Li₅Sr₂Ga₁₂ [R3̄m]
functional: DFT (r2SCAN)
net moment: 0.00 μB per atom

Ti5As3 [P63/mcm]
functional: DFT-PBE
calculated band gap: 0.00 eV

Ba₂GdCu₄O₈ [Cmmm]
functional: DFT (r2SCAN)
largest atomic moment: 6.89 μB
magnetisation: 0.40 T
size of the spin polarisation at Fermi level: 1 %
lead of parallel spins over the best other order: 0.0 meV per magnetic atom

CuScS2 [R3m]
functional: DFT (r2SCAN)
volume: 18.5 Å³ per atom
experiment: CuScS2 (P3m1): volume = 18.40 Å³/atom (diffraction)